HLE16 gives CdGa2S4 [P-42m] a direction-averaged optical dielectric constant of 4.492, a direction-averaged n(0) of 2.119 and a signed birefringence (nε − nω) of -0.058. As measured, CdGa2S4 (I-4) has a refractive index of 2.3 (in the basal plane). As measured, CdGa2S4 (I-4) has an electronic permittivity of 6.2 (along c, 300 K).
PBEsol+SOC predicts that TiCs₂F₄Cl₂ [#12] has a theoretical smallest direct gap of 3.444 eV.
r2SCAN predicts that CsBr₂ [#12] (remark: without LO-TO splitting) has a top zone-centre optical mode of 217 cm-1.
PBEsol gives W₃Mn₃Si₂ [#155] a volume per atom of 12.7 Å3/atom.
r2SCAN predicts that In₄PAs₃ [#121] has a theoretical smallest direct gap of 0.311 eV.
LDA gives Al₃BP₂As₂ [#25] (remark: without LO-TO splitting) a top zone-centre optical mode of 607 cm-1.
HSE12s+SOC gives InCo₂Ge₂ [#164] a volume per atom of 14.8 Å3/atom.
vdW-DF3-opt2 gives NbRb₂CsSe₃Te [#8] (remark: doubtful: the cell and its end members may not have kept one structure) an excess enthalpy over a mechanical mixture of R3m Rb₃NbSe₃Te and R3m Cs₃NbSe₃Te of 0.705 meV per atom.
r2SCAN predicts that Be₃Cd₅Se₄Te₄ [#160] has a theoretical band gap of 0.66 eV.
BEEF-vdW predicts that AgPt₂Y [#139] (remark: without LO-TO splitting) has a top zone-centre optical mode of 178 cm-1.
HSE06 gives Th₂As₂Se [#164] a theoretical band gap of 0.56 eV.
r2SCAN+SOC predicts that Cu₂PbSrAs₂ [#164] has a volume per atom of 21.9 Å3/atom.